Computed values

formula; symmetry; case; measured; functional; remark; result
Al2SnSi3O11; P1, triclinic; -; -; rev-vdW-DF2; -; V/N 13.6 Å3/atom
CuSn2; Fm-3m, cubic; -; -; DFT-PBEsol; -; calculated band-gap energy 0.00 eV
C7H6Cl4N2O2; Cc; at 8 GPa; -; HSE06+D3; doubtful; me* 2.64 mₑ
Hf3Fe4Ga; R-3m, rhombohedral; -; -; DFT-HSE06; -; calculated band-gap energy 0.00 eV
SrCa2N2; P-3m1, trigonal; -; -; DFT-PBEsol; -; "hole effective mass (harmonic mean over directions) 1.418 mₑ; VRH shear modulus G 30.52 GPa; VRH-averaged elastic modulus E 79.81 GPa; C11 126.7 GPa; C12 53.53 GPa"
In8Al2As8BiSb; Pm, monoclinic; -; -; DFT-HSE06; -; calculated band-gap energy 0.17 eV
Co4SSe2Te; C222, orthorhombic; -; -; DFT-r2SCAN; -; "mass density 6.726 g/cc; nearest-neighbor distance averaged over all atoms 2.183 Å; lattice constant a 5.534 Å; lattice parameter b 14.52 Å; unit-cell parameter c 10.20 Å; average of the 4 shortest interatomic distances from the Co site 2.276 Å"
Mg2Cd2SSe3; P3m1, trigonal; -; -; DFT-PBEsol; doubtful; "⟨ε∞⟩ 5.731; long-wavelength refractive index n∞ averaged over polarisation directions 2.394"
Sr2Pd3ZnGe4; P-4m2, tetragonal; uniaxially strained by +0.5% along [001]; -; DFT-r2SCAN; -; "density of states within about 0.2 eV of the Fermi energy 0.425 states/eV per atom; strain energy Es 0.168 meV per atom; applied uniaxial stress (σ > 0 for tension) 0.340 GPa"
LaFCl2; R3m, rhombohedral; uniaxially strained by +1% along [1-100]; -; vdW-DF2; -; calculated band-gap energy 3.50 eV
Ca2GeO4; I4/mmm, tetragonal; under 16 GPa; -; DFT-PBEsol; -; "VRH shear modulus G 110.8 GPa; VRH-averaged elastic modulus E 284.4 GPa; C11 377.5 GPa; C12 108.5 GPa; C13 147.1 GPa"
InGaP2; P3m1, trigonal; -; -; vdW-DF-cx; -; hole effective mass (harmonic mean over directions) 0.188 mₑ
Pt2Ge2SSe3; I4/mmm, tetragonal; under 4 GPa; -; DFT-PBEsol; -; density of states within about 0.2 eV of the Fermi energy 0.395 states/eV per atom
Ti3Al7; C2/m, monoclinic; under biaxial strain of -2.4% in the (001) plane; -; DFT-r2SCAN; -; V/N 15.1 Å3/atom
MgZn6S6Se; R3m, rhombohedral; under biaxial strain of -1% in the (0001) plane; -; DFT-HSE06; -; calculated band-gap energy 2.80 eV
SnSi2O6; C222, orthorhombic; C222 chemical order, 33% hetero-pairs; -; DFT-PBEsol; -; E − E(C222 order, 67% unlike pairs) 17.66 meV per atom
MnRu4Pb3; I4/mmm; +1.6% biaxial strain in the (001) plane; -; HISS; -; "density of states within about 0.4 eV of the Fermi energy 0.319 states/eV per atom; largest atomic spin magnetic moment 4.479 Bohr magnetons"
Ti2InGa; P4/mmm, tetragonal; -; -; PET-OMAD-S (machine-learned potential); -; formation energy -0.37 eV atom⁻¹
alpha-Hg; R-3m, rhombohedral; -; -; HSE03; doubtful; average Fermi velocity 14.31 10⁵ m/s
Al3B4N6As; R3m; -; -; DFT-PBEsol; -; density of states within about 0.4 eV of the Fermi energy 0.062 states/eV per atom
Sr2UCdO6; Fm-3m, cubic; -; -; DFT-PBEsol; -; formation energy -2.63 eV atom⁻¹
HfCo3B2; P6/mmm; on the lattice of VCo3B2; -; r²SCAN+rVV10; -; net magnetization 0.03 μB/atom
MnTcF6; Fm-3m, cubic; ferromagnetic; -; DFT-r2SCAN; -; net magnetization 0.25 μB/atom
ZrTaNi2Ge4; P4mm; +3.6% shear strain between [001] and [100]; -; DFT-r2SCAN; -; "density of states within about 0.2 eV of the Fermi energy 0.744 states/eV per atom; strain energy Es 6.694 meV per atom; shear stress 3.865 GPa"
Mg2ZnHgSe4; Cm, monoclinic; uniaxially strained by -2% along [100]; -; MACE-MPA-0 (machine-learned potential); -; V/N 27.0 Å3/atom
ZnIn4P4Se; R3m; +2.4% biaxial strain in the (0001) plane; -; DFT-r2SCAN; -; V/N 26.1 Å3/atom
Hg2Cd3Se4Te; Imm2; -1% biaxial strain in the (100) plane; -; DFT-PBEsol; -; V/N 29.4 Å3/atom
Cd2SnPbPAs3; P1; -; -; DFT-PBEsol; -; V/N 28.0 Å3/atom
TiTa2Mo; P4/mmm; -; -; PET-OMat-S (machine-learned potential); -; θD from the mean sound velocity 233.3 K
Y4Pd2ZnGa; R-3m, rhombohedral; lattice fixed to that of Y4Cu2ZnGa; -; DFT-r2SCAN; -; B0 85 GPa
NaCrHfTe4; Cm, monoclinic; NSP calculation; -; DFT-PBEsol; -; energy referenced to the state obtained from a ferromagnetic (FM) initial guess 736.7 meV per Cr atom
orthorhombic Cu2GeSe3; Imm2, orthorhombic; uniaxially strained by +0.75% along [010]; unstrained Cu2GeSe3 (Cc): volume = 21.48 Å³/atom (293 K, diffraction); DFT-PBEsol; -; V/N 21.4 Å3/atom